Simulation summary

## SnCa4P [P4/mmm], substitutional Bi impurity at the Sn site (BiSn), 1-in-4 replacement
r²SCAN+SOC results
DOS near EF (about ±0.4 eV): 0.371 states/eV per atom

## fergusonite NbLaO4 [C2/c], substitutional Cd impurity at the La site (CdLa), 1-in-4 replacement
HSE results
computed widest DOS gap near the Fermi level EF: 4.738 eV
computed gap between the highest occupied and lowest unoccupied levels: 0.050 eV
total spin moment ms of the cell: 1 μB
largest local spin magnetic moment μ_spin: 0.201 μB
observed: undoped NbLaO4 (monoclinic fergusonite, C2/c): band gap = 4.35 eV (powder, UV-vis diffuse reflectance)

## InGa3P3Sb [Pm]
MACE-MPA-0+D3(BJ) (machine-learned potential) results
modulus of rigidity (Hill average): 31.53 GPa
E_VRH: 81.89 GPa
Poisson's ratio (Voigt–Reuss–Hill average): 0.299
empirical Vickers hardness estimate: 4.761 GPa
polycrystalline longitudinal sound velocity: 4.824 km s⁻¹
transverse elastic wave velocity in the polycrystal: 2.584 km s⁻¹

## PdZr2Se6 [C2/m], (100) surface plane, 9.9 Å thick
GGA-PBEsol results
IP: 5.0 eV

## CdSeO4 [Pmn2_1]
HSE06@PBE results
computed bandgap: 4.1 eV

## RhTeBr [C2/m], two-dimensional (2D) nanosheet, N = 2 layers
HSE06+D3 results
computed min. direct gap: 1.884 eV

## VSiTe [P4/nmm], two-dimensional (2D) nanosheet, 1L
HSE06+D3(BJ) results
computed bandgap: 0.0 eV

## MgSnN2 [I-42d]
GGA-PBEsol results
computed min. direct gap: 1.032 eV
observed: MgSnN2 (alloy, Fm-3m): band gap = 2.3 eV